HSE12s+SOC predicts that B1 Bi1 Ga3 P3 (space group Amm2) has a calculated minimum direct band gap of 0.785 eV.
RS-DDH gives Hg1 S8 Zn7 (space group P3m1) a calculated minimum direct band gap of 2.260 eV.
HSE06 hybrid DFT predicts that S2 Se1 Te1 Zn4 (space group I-4) has a calculated minimum direct band gap of 2.557 eV.
HSE06 hybrid DFT predicts that Al2 As1 In4 Sb5 (space group P3m1) (+2% (0001) biaxial strain) has a calculated minimum direct band gap of 0.267 eV, a strain energy of 8.398 meV atom⁻¹ and an average of the two in-plane principal stresses (tension taken as positive) of 2.048 GPa.
HSE06 hybrid DFT gives Ag2CdSnTe4 (space group I-42m) a calculated minimum direct band gap of 0.614 eV and a hole effective mass (harmonic mean over directions) of 0.173 mₑ.
r²SCAN+SOC predicts that Cl4 K2 Yb1 (space group I4/mmm) (remark: doubtful: the gap is so narrow that the bands may be crossed or inverted) has a calculated minimum direct band gap of 0.068 eV.
M06-SX gives O1 Sr1 (space group P63/mmc) (at the lattice parameters of BaO) a calculated minimum direct band gap of 3.155 eV. In experiments on O1 Sr1 (Fm-3m), the smallest direct gap is 5.79 eV (at X, at an unstated temperature, by optical measurements, on a single crystal).
HSE06 hybrid DFT gives Sr2SeH2 (space group I4/mmm) a calculated minimum direct band gap of 3.222 eV.
DFT (PBEsol) predicts that Al3 As4 In1 (space group P3m1) has a calculated minimum direct band gap of 0.957 eV.
HSE06 hybrid DFT predicts that Ba2GaNbO6 (space group Fm-3m) (+3% biaxial strain in the (111) plane) has a calculated minimum direct band gap of 4.520 eV.
PBEsol0 predicts that GaAsSiS (space group P3m1) has a calculated minimum direct band gap of 2.691 eV.
HISS+SOC predicts that Cd1 Ga4 P4 Se1 (space group R3m) (applied [1-100]–[11-20] shear of +1.8%) has a calculated minimum direct band gap of 2.417 eV.
HISS predicts that Ba4Y3BiO10 (space group P1) has a calculated minimum direct band gap of 4.926 eV.
vdW-DF3-opt2 gives Al2 Ga2 Se3 Te3 (space group Cm) a calculated minimum direct band gap of 0.976 eV.
HSE06 hybrid DFT gives Cs2 S3 Te1 Y2 (space group P3m1) (-4.5% (0001) biaxial strain, out-of-plane dimension fixed) a calculated minimum direct band gap of 2.022 eV.
HSE06 hybrid DFT gives Ag2 Ge1 Hg1 S4 (space group I-42m) (-3% (001) biaxial strain) a calculated minimum direct band gap of 1.403 eV, a strain energy of 8.361 meV atom⁻¹ and an average of the two in-plane principal stresses (tension taken as positive) of -1.962 GPa.